Within DFT-r2SCAN, Ti4MoIr3 (I4/mmm) (on the lattice of Hf4MoIr3) is found to have an incompressibility of 109 GPa.
Within PET-OMat-S (machine-learned potential), tetragonal CaCrCoC2 (No. 119) is found to have an elastic constant C44 of 19.89 GPa, a Voigt-Reuss-Hill Poisson ratio ν_VRH of 0.285, a polycrystalline longitudinal elastic wave velocity v_l of 6.097 km/s, a polycrystalline transverse sound velocity of 3.345 km/s and a Debye temperature Θ_D from the average sound velocity of 478.4 K.
Within TPSSh, AuH4WNTe4 (I-4) is found to have a computed electronic band gap of 1.0 eV.
Ga2Al4Sb5P (P3m1) was studied in PET-OMat-S (machine-learned potential), where its shear modulus (VRH average) equals 28.66 GPa, its VRH-averaged elastic modulus E equals 72.15 GPa, its elastic constant C11 equals 90.37 GPa, its elastic constant C12 equals 32.98 GPa, its elastic constant C13 equals 24.14 GPa and its elastic constant C33 equals 105.8 GPa.
tetragonal MoAu8 (No. 139) was studied in DFT-PBEsol, where its ΔH_f equals 0.2 eV/atom.
Within WC, tetragonal K5AgO2Te (No. 123) is found to have a computed electronic band gap of 1.6 eV.
Within DFT (LDA), post-perovskite MgGeO3 (Cmcm) (-1% biaxial strain in the (001) plane) is found to have a m_e* of 0.31 m0.
Within DFT-r2SCAN, tetragonal VRuCoAl (No. 99) (at the lattice parameters of VRuCoGa) is found to have an electronic DOS in a window of about ±0.2 eV centered on the Fermi energy of 0.480 states/eV per atom, an avg. Fermi velocity v_F of 2.022 10⁵ m/s, a spin polarization near E_F of 83.98 %, a shear modulus (VRH average) of 119.4 GPa, a VRH-averaged elastic modulus E of 300.5 GPa and an elastic constant C11 of 359.9 GPa.
Within DFT (LDA), rhombohedral PtNiF2 (No. 166) (under biaxial strain of +3.6% in the (0001) plane) is found to have an electronic DOS in a window of about ±0.2 eV centered on the Fermi energy of 1.012 states/eV per atom, an avg. Fermi velocity v_F of 2.048 10⁵ m/s, a spin polarization near E_F of 11.76 % and a max. atomic spin moment m_s of 1.579 Bohr magnetons.
orthorhombic MgLaYO4 (No. 39) was studied in DFT-PBEsol (remark: doubtful), where its reciprocal of the direction-averaged inverse hole effective mass equals 1.793 m0.
cubic tin ditelluride (No. 205) was studied in DFT-r2SCAN, where its shear modulus (VRH average) equals 4.07 GPa, its VRH-averaged elastic modulus E equals 11.71 GPa, its elastic constant C11 equals 38.72 GPa, its elastic constant C12 equals 28.91 GPa, its elastic constant C44 equals 3.59 GPa and its Voigt-Reuss-Hill Poisson ratio ν_VRH equals 0.439.
orthorhombic Nb5Ni (No. 65) (-2% [001] uniaxial strain) was studied in PBEsol+DMFT, where its computed electronic band gap equals 0.0 eV.
fluorite-type iron disilicide ((111) plane strained biaxially by +1.5%, remaining dimensions unchanged) was studied in PBEsol+DMFT, where its largest persistent d-electron local moment in the paramagnet equals 0.335 Bohr magnetons, its max. instantaneous d moment equals 1.624 Bohr magnetons and its m*/m_band equals 1.377.
hexagonal Pt2SnSi2 (No. 194) was studied in r²SCAN+SOC, where its atomic volume equals 18 Å³/atom.
Within PET-MAD-S 1.6 (machine-learned potential), orthorhombic HfV2C2 (No. 71) (remark: without LO-TO splitting) is found to have a top zone-centre optical mode of 653 cm-1.
Within DFT-r2SCAN, triclinic Au3Cu3P2S8 (No. 1) (at the lattice parameters of Ag3Cu3P2S8) (remark: doubtful) is found to have a reciprocal of the direction-averaged inverse hole effective mass of 0.690 m0.
tetragonal barium tungstate (sheared by +2.25% between the [001] and [110] axes) was studied in DFT-r2SCAN (remark: doubtful), where its m_e* equals 1.72 m0.
tetragonal WPt6Zn (No. 123) was studied in DFT-PBEsol, where its atomic volume equals 15 Å³/atom.
cubic Ni6BBi2 (No. 225) (+0.5% [110] uniaxial strain) was studied in PET-OMAD-S (machine-learned potential), where its atomic volume equals 13 Å³/atom.
Within M08-HX, ScInTe3 (Cmc21) (-3% uniaxial strain along [100]) is found to have a computed minimum direct band gap of 3.674 eV.
cubic Ba2UNiO6 (No. 225) was studied in CHGNet 0.3.0 (machine-learned potential), where its incompressibility equals 113 GPa.
Sc4CoCu3 (P4/mmm) (-3.6% biaxial strain in the (001) plane) was studied in DFT-PBEsol, where its strain perpendicular to the (001) plane equals 4.473 %.
Within PET-OMat-S (machine-learned potential), Pd7PbSb2 (Fmmm) is found to have a shear modulus (VRH average) of 29.65 GPa, a VRH-averaged elastic modulus E of 82.08 GPa, a Voigt-Reuss-Hill Poisson ratio ν_VRH of 0.384, a polycrystalline longitudinal elastic wave velocity v_l of 3.860 km/s, a polycrystalline transverse sound velocity of 1.675 km/s and a Debye temperature Θ_D from the average sound velocity of 211.9 K.
NbSiSe (P4/nmm) (+1.6% biaxial strain in the (001) plane) was studied in LDA (VWN), where its electronic DOS in a window of about ±0.2 eV centered on the Fermi energy equals 0.458 states/eV per atom.
Hg2SnSiP4 (C2) was studied in GW (G0W0 from HSE06), where its computed electronic band gap equals 1.2 eV.
Within DFT-r2SCAN, tetragonal GST124 (No. 119) is found to have an atomic volume of 32 Å³/atom.
C12H6Se6 (C2/c) was studied in r²SCAN+D3(BJ) (remark: doubtful: two programs disagree under rVV10), where its atomic volume equals 15 Å³/atom. Measurements on it find a volume of 16.01 Å³/atom (295 K, diffraction).
Within DFT-r2SCAN, trigonal Ga3BN2P2 (No. 156) (external pressure of 3 GPa) is found to have a cell length a of 3.370 Å, a lattice parameter c of 11.27 Å, a theoretical density of 4.645 g/cc, an average nearest-neighbour interatomic distance of 1.973 Å, a shortest bond length from B to its first coordination sphere of 1.917 Å and a longest B bond length in the first coordination shell of 2.003 Å.
monoclinic Ag2ZnSiS2Te2 (No. 6) was studied in DFT-HSE06, where its theoretical density equals 5.145 g/cc, its average nearest-neighbour interatomic distance equals 2.370 Å, its cell length a equals 7.427 Å, its length of lattice vector b equals 8.110 Å, its lattice parameter c equals 7.479 Å and its β (conventional cell) equals 115.8 deg.
monoclinic Al5BNP3As2 (No. 6) (under biaxial strain of -1% in the (100) plane) was studied in DFT-r2SCAN, where its E_strain equals 2.328 meV per atom and its ⟨σ_∥⟩ (tension positive) equals -2.094 GPa.
Within SevenNet-0 (machine-learned potential), tetragonal TaCoGe2 (No. 129) is found to have a ΔH_f of -0.4 eV/atom.
tetragonal Al8Ge (No. 139) was studied in PBEsol+D3(BJ), where its ΔH_f equals 0.0 eV/atom.